Computed values

Calculations on cubic double perovskite Ba₂CaOsO₆ (+2.25% biaxial strain in the (111) plane) with DFT-PBEsol yield a magnetic moment of 0.18 μB per atom.

With GW (G0W0@PBE), we obtain for TiSiO4 (space group Cmmm) a calculated band gap of 2.79 eV.

With DFT (LDA), we obtain for orthorhombic ZrSi₂O₆ (space group C222) (at 6 GPa) (remark: doubtful) a hole mass (harmonic mean over directions) of 1.587 m_e.

Calculations on tetragonal TaPdGe (space group P4/nmm) with PET-MAD-S 1.6 (machine-learned potential) (remark: without LO-TO splitting) yield a highest zone-center phonon of 234 cm⁻¹.

Calculations on wurtzite AlAs (-1% biaxial strain in the (10-10) plane) with PBE0 yield a calculated smallest direct gap of 3.070 eV. When unstrained AlAs (zinc blende, F-43m) is measured, the smallest direct gap is 2.9 eV (photoresponse of surface barrier contact).

With MACE-MPA-0 (machine-learned potential), we obtain for HfNiZn5 (space group P4/mmm) (remark: without LO-TO splitting) a highest zone-center phonon of 239 cm⁻¹.

With MACE-MPA-0 (machine-learned potential), we obtain for TlPbBr3 (space group Pm-3m) (remark: without LO-TO splitting) a highest zone-center phonon of 94 cm⁻¹.

Calculations on monoclinic RuCo₂NiSi₈ (space group Cm) (+2.25% shear strain between [010] and [001]) with r²SCAN+rVV10 yield a calculated band gap of 0.00 eV.

With DFT-PBE, we obtain for tetragonal NbTe₄ (space group P4/mcc) a shear modulus (Hill average) of 20.39 GPa, a Young's modulus (Hill average) of 50.77 GPa, an elastic constant C11 of 73.56 GPa, an elastic constant C12 of 14.80 GPa, an elastic constant C13 of 10.96 GPa and an elastic constant C33 of 78.04 GPa.

With SevenNet-l3i5+D3(BJ) (machine-learned potential), we obtain for orthorhombic GeHfO₄ (space group Cmmm) a lowest optical phonon at the zone centre (negative if imaginary) of 137.1 cm⁻¹.

With PET-OMat-S (machine-learned potential), we obtain for Co3Cu (space group P-6m2) a bulk modulus of 172 GPa.

With HSE06@PBE, we obtain for W3MoO12 (space group I4mm) (-0.8% uniaxial strain along [110]) a calculated smallest direct gap of 1.996 eV.

Calculations on monoclinic PbTeO₃ (space group P2₁/m) (-1% uniaxial strain along [010]) with DFT-PBEsol yield a hole mass (harmonic mean over directions) of 1.141 m_e.

Calculations on tetragonal Li₂TaAsO₆ (space group P4/m) with PET-OMAD-S (machine-learned potential) yield a bulk modulus of 169 GPa.

Calculations on a sheet of GeSb2Te4 (on the lattice of SnSb2Te4) with DFT-PBEsol yield an electron affinity of 4.36 eV.

With SevenNet-l3i5 (machine-learned potential), we obtain for L12 Co₃Pt a bulk modulus of 206 GPa.

With DFT-PBE, we obtain for orthorhombic RuCo₅ (space group Amm2) (+3% biaxial strain in the (100) plane) a magnetic moment of 1.20 μB per atom.

With PET-OMat-S (machine-learned potential), we obtain for rhombohedral Ru₂Cu₅Al₅ (space group R3) (-1% biaxial strain in the (0001) plane) an energy relative to the unstrained cell of 2.029 meV/atom and a mean in-plane stress, positive in tension of -2.506 GPa.

Calculations on orthorhombic KAgPdBr₄ (space group Pmmm) with HSE06@PBE yield a calculated band gap of 2.10 eV.

With DFT-PBEsol, we obtain for TiMo (space group Cmmm) a density of states within about 0.2 eV of the Fermi level of 1.208 states/eV per atom and a mean Fermi velocity of 4.409 10⁵ m/s.

Calculations on monoclinic Al₂SbBi (space group Pm) (Pm order with 44% unlike pairs) with PET-OMat-S (machine-learned potential) yield a volume of 31.8 Å³ per atom.

Calculations on tetragonal ordered Na₂S₀.₅Se₀.₅ (space group P4/mmm) (-2% biaxial strain in the (001) plane) with DFT (LDA) yield a volume of 22.6 Å³ per atom.

With rev-vdW-DF2, we obtain for orthorhombic SnS (space group Imm2) (-2.4% biaxial strain in the (010) plane) a volume of 23.6 Å³ per atom. As measured, unstrained SnS (Pnma) has a volume of 24.19 Å³/atom (diffraction).

Calculations on trigonal WSeTe (space group P-3m1) with TPSS yield a calculated band gap of 0.63 eV.

Calculations on tetragonal SiO₂ (space group I4₁/amd) (-2.4% uniaxial strain along [100], other dimensions held) with HSE06@PBE yield a calculated smallest direct gap of 8.913 eV. Experiment gives unstrained SiO2 (P42/mnm) an optical gap of 8.75 eV (single crystal, 290 K, optical absorption threshold).

Calculations on 3C-SiC (space group F-43m) (+2.4% uniaxial strain along [110]) with DFT (r2SCAN) yield an energy relative to the unstrained cell of 8.636 meV/atom and a uniaxial stress, positive in tension of 11.05 GPa.

Calculations on GeSiO4 (space group Cmmm) (+0.5% uniaxial strain along [100]) with DFT-PBE yield a longest distance from O to its first shell of neighbours of 1.958 Å and a mean transverse strain of -0.055 %.

With B3LYP, we obtain for vacancy-ordered double perovskite K₂TiCl₆ a calculated band gap of 3.75 eV.

With HSE06@PBE, we obtain for orthorhombic KLaHf₂O₆ (space group Pmm2) a calculated smallest direct gap of 5.774 eV.

Calculations on tetragonal Cu₃In₄ (space group I4/mmm) (+3% biaxial strain in the (100) plane) with PET-OMat-S (machine-learned potential) yield a volume of 20.6 Å³ per atom.

Calculations on 1T-SnSe₂ (-3% uniaxial strain along [1-100]) with HSE06@PBE yield a calculated band gap of 0.77 eV. Measurements on SnSe2 (P-3m1) find a band gap of 1.0 eV (n-type).

With DFT (r2SCAN), we obtain for Cu3Au5 (space group I4/mmm) (-2.4% uniaxial strain along [110]) a volume of 15.6 Å³ per atom.